DFT results

When PtLiAgSb in F-43m is calculated with AM05, the mean atomic volume is 16.6 Å3/atom.

Measurements on AgBaSe3Y (Cmcm) find a volume of 26.36 Å³/atom (diffraction). We ran PET-OMAD-S (machine-learned potential) on AgBaSe3Y in Cmcm, no. 63 and found that its mean atomic volume is 26.0 Å3/atom.

When Au8TaZr in Cmmm, no. 65 is calculated with SOGGA, the mean atomic volume is 17.2 Å3/atom.

We ran DFT (PBEsol) on Ge2NbSi2Ti in F222, no. 22 and found that its mean atomic volume is 14.9 Å3/atom.

When AlIn4N2P3 in R3m, no. 160 is calculated with DFT (LDA), the mean atomic volume is 19.7 Å3/atom.

We ran DFT (PBEsol) on AgPd2Zn in Fm-3m, no. 225 and found that its mean atomic volume is 14.7 Å3/atom.

Experimentally, unstrained OZr (Fm-3m) has a volume of 12.33 Å³/atom (diffraction). We ran PET-MAD-S 1.6 (machine-learned potential) on hexagonal OZr (uniaxial [1-100] strain of +0.8%) and found that its mean atomic volume is 13.0 Å3/atom.

When Br8CaSr3 in I4/mmm, no. 139 is calculated with DFT (LDA), the mean atomic volume is 30.4 Å3/atom.

We ran DFT (r2SCAN) on FeMn4 in I4/m, no. 87 (at 8 GPa) and found that its mean atomic volume is 12.0 Å3/atom.

When LuPt2Si2 (I4/mmm) is measured, the volume is 16.67 Å³/atom (diffraction). We ran HSEsol on LuPt2Si2 in I4/mmm, no. 139 and found that its mean atomic volume is 16.4 Å3/atom.

When O2PbV in R-3m, no. 166 (uniaxial [11-20] strain of -2%) is calculated with BEEF-vdW, the mean atomic volume is 15.1 Å3/atom.

Experiment gives Te (P3121) a volume of 33.99 Å³/atom (diffraction). When Te in Fmmm, no. 69 is calculated with r2SCAN+D3(BJ), the mean atomic volume is 30.9 Å3/atom.

We ran r2SCAN+rVV10 on Al4NbZr in F-43m, no. 216 (-0.5% (001) biaxial strain) and found that its mean atomic volume is 16.4 Å3/atom.

We ran DFT (LDA) on Ga2Se3TeTl2 in R3m, no. 160 and found that its mean atomic volume is 27.9 Å3/atom.

When AlInN3Sc in C2/m, no. 12 is calculated with hybrid DFT (HSE06), the mean atomic volume is 10.7 Å3/atom.

When C3Si5 in R3m, no. 160 (uniaxial [0001] strain of -1%) is calculated with non-SCC DFTB (tight binding) (remark: doubtful: it relaxed to a cell whose proportions differ from the given one's by over 8%), the mean atomic volume is 14.8 Å3/atom.